r²SCAN gives hexagonal ordered ScSe$_{0.5}$S$_{0.5}$ in P6$_{3}$/mmc (spin-orbit: if heavy) a r2SCAN resistivity of a square wire of width 8 nm at room temperature, including any spin-orbit correction of 58.4 μΩ·cm.
r²SCAN gives CsCo4As4 in Cmmm a bulk modulus K of 33 GPa.
AMSET without the carriers' screening of phonons (r²SCAN's bands fitted to HSE06's, with spin-orbit coupling) gives monoclinic ordered CdAs$_{0.5}$P$_{0.5}$ in P2$_{1}$/c (temperature: 900, bands: hse06, carriers: electrons, doping: 19) an AMSET thermopower at n = 10¹⁹ cm⁻³ and T = 900 K of -424 uV/K, an AMSET-calculated power factor (PF) at 900 K, maximised over electron concentration of 38.6 μW/(cm K²), an AMSET-calculated best-axis power factor (PF) at 900 K, maximized over electron concentration of 41.7 μW/(cm K²), a ratio of the maximum n-type power factor along the best axis to the worst-axis power factor at the same carrier concentration (AMSET, 900 K) of 1.2 and a zT_max (n-type, 900 K, assumed κ$_{lat}$) of 1.75.
r²SCAN+rVV10 gives monoclinic As$_{2}$GeTe$_{4}$ in C2/m an E$_{f}$ of 0.0 eV per atom.
r²SCAN+rVV10 predicts that monoclinic NbS$_{2}$ (niobium disulfide) in C2/m has a ρ of 4.45 g/cm3, an energy relative to the most stable decomposition products of 42 meV per atom, a cohesion energy of 5.47 eV per atom and a total DOS at the Fermi energy of 0.47 per eV per atom. Measurements on NbS2 (phase not stated) find a density of 4.4 g/cm³ and a cohesive energy of 5.68 eV per atom.
r²SCAN gives Sc2BeBSe in P-6m2 (spin-orbit: if heavy) a r2SCAN resistivity of a square wire of width 8 nm at room temperature, including any spin-orbit correction of 46.3 μΩ·cm.
GGA-PBEsol gives tetragonal cobalt nickel silicide CoNiSi$_{4}$ in P4/mmm a smallest principal value of the phonon-limited resistivity tensor at room temperature of 6.58 μΩ·cm, a maximum-to-minimum directional resistivity ratio of 1.15, a phonon contribution to the electrical resistivity at 77 K (Ziman formula) of 0.59 μΩ·cm, a temperature coefficient of the phonon-limited resistivity at room temperature of 0.422 % per K, a Drude scattering time τ at room temperature of 22.1 fs and a PBEsol plasma energy of 5.67 eV.
r²SCAN+U predicts that columbite-(Mn) (manganese niobate) has a bulk modulus K of 147 GPa.
r²SCAN predicts that orthorhombic palladium platinum selenide PdPtSe$_{2}$ in Pmmm has a calculated E$_{gap}$ of 0.0 eV.
Meep, on r²SCAN predicts that orthorhombic dicobalt silicide has a dense L/S contrast of the mask of 98.5 % and a mask-induced best-focus difference between two pitches of 6.0 nm.
the study of doping limits (r²SCAN, against HSE06's band edges) predicts that tetragonal Cd$_{2}$Se$_{8}$Si$_{3}$ in P$\bar{4}$ has a p-type Fermi level limit above E$_{v}$ of 0.44 eV and a CBM energy minus n-type Fermi-level pinning energy of 0.74 eV.
r²SCAN predicts that monoclinic vanadium tetrasulfide has a mean atomic volume of 23 Å^3/atom. Experimentally, it has a volume of 20.99 Å³/atom (diffraction).